We ran LDA on Sn6SSe2Te3 in C2/m (remark: doubtful: it includes the strain energy of another functional's geometry) and found that its E_f is -0.33 eV/atom.
We ran PBE on GeHfO4 in Cmmm and found that its volume is 11.3 Å³/atom. Experimentally, GeHfO4 (I41/a) has a volume of 10.34 Å³/atom (diffraction).
We ran PBEsol on SrLaFeTiO6 in F-43m (+0.75% uniaxial strain along [111]) and found that its volume is 11.2 Å³/atom.
We ran PBEsol on KScTi2O6 in P4/mmm (on the lattice of KScNb2O6) and found that its calculated lowest direct band-gap energy E_dir is 1.733 eV.
When lanthanum diantimonide (LaSb2) in Cmce (-1.2% biaxial strain in the (001) plane) is calculated with PET-OMat-S (machine-learned potential), the E(ε) − E(0) is 3.155 meV per atom and the average in-plane stress (σxx + σyy)/2 (tensile > 0) is -1.401 GPa.
We ran MACE-MPA-0+D3(BJ) (machine-learned potential) on ordered Sn0.5Si0.5O2 in F-43m and found that its bulk modulus K is 103 GPa.
When alpha-tungsten(VI) oxide in P4/nmm is calculated with r2SCAN, the energy relative to the P21/c phase is 7.87 meV per atom.
We ran LDA on HfVTiO6 in P3m1 and found that its unit-cell parameter a is 3.417 angstrom, its lattice parameter c is 8.212 angstrom, its mass per unit volume is 7.463 g/cc, its average nearest-neighbour interatomic distance is 2.021 angstrom, its minimum distance from V to its nearest neighbors is 1.929 angstrom and its longest V bond length in the first coordination shell is 2.058 angstrom.
When Sr2RuNbO6 in P4/mmm is calculated with PBE (remark: doubtful), the degree of spin polarisation around EF is -44.57 %.
We ran PBE0 on high-temperature clinoenstatite (magnesium metasilicate) (+3% biaxial strain in the (001) plane, other dimensions held) and found that its calculated energy gap is 7.10 eV. In the lab, unstrained MgSiO3 (enstatite, Pbca) shows a band gap of 8.8 eV (300 K, normal-incidence specular reflectance).
We ran PBEsol on ErHfC4 in Pmmm and found that its calculated energy gap is 0.00 eV.
When a two-dimensional crystal of aluminium oxychloride (AlOCl) (on the lattice of VOCl) is calculated with AM05, the calculated lowest direct band-gap energy E_dir is 5.529 eV.